At the HSE level, CsAl2TaO6 (space group I41/a) shows an electronic part of the relative permittivity (ε_el) of 2.44, a lowest zone-center optical phonon frequency of 19 cm-1 and a highest zone-centre vibrational frequency including the LO shift of 1018 cm-1.
In the lab, SnSe (orthorhombic GeSe-type, Pnma) shows a band gap of 0.92 eV. According to r2SCAN+rVV10, SnSe (space group R-3m) has a theoretical bandgap energy of 0.2 eV.
According to HSE, ordered Mg0.375Zn0.625O (space group P3m1, #156) (temperature: 300) has a lattice thermal conductivity (LTC) along the highest-LTC direction, HSE06-BTE, 300 K of 40.40 W/m-K, an average isotopically pure lattice thermal conductivity at 300 K (BTE, HSE06) of 35.13 W/m-K, a proportion of heat-carrying phonon scattering due to 4-phonon interactions at 300 K (Peierls-Boltzmann equation, HSE06 hybrid functional) of 6.3 %, a mean free path above which phonons carry half of the heat at 300 K (Boltzmann transport, HSE06) of 74.4 nm, a lattice thermal conductivity along the a axis at 300 K from the Boltzmann transport equation with HSE06 of 40.40 W/m-K and a κ_L along b at 300 K (BTE, HSE06) of 40.40 W/m-K.
According to Boltzmann equation in r2SCAN+U, Mg4NiO5 (space group P6_3/mmc, #194) (temperature: 300) (remark: without scattering by spins) has an average κ_lat (r2SCAN+U, 300 K) of 19.0 W/m-K, a lattice thermal conductivity along the least conductive direction at 300 K (BTE, r2SCAN+U) of 12.60 W/m-K and a r2SCAN+U Boltzmann-transport phonon thermal conductivity anisotropy factor (highest/lowest direction) at T = 300 K of 1.76.
According to r²SCAN, SrPd2Ge (space group R-3m, #166) has a cell volume per atom of 22 Å³ per atom.
At the r2SCAN+rVV10 level, AgAuAs2Te2 (space group Cc, #9) shows a G of 20 GPa and a tensile modulus of 49 GPa.
According to r²SCAN, Mg2NTe (space group P63/mmc) has a G of 23 GPa and a tensile modulus of 62 GPa.
According to r²SCAN, TlMoBr4 (space group P2_1/c, #14) has a G of 7 GPa and a tensile modulus of 17 GPa.